{"formula": "cubic perovskite PbSnO3", "case": "at a pressure of 2 GPa", "expt.": "PbSnO3 (Fd-3m) at ambient pressure: band gap = 2.8 eV (powder, UV-vis diffuse reflectance)", "xc": "DFT-LDA", "computed E_g [eV]": 1.58}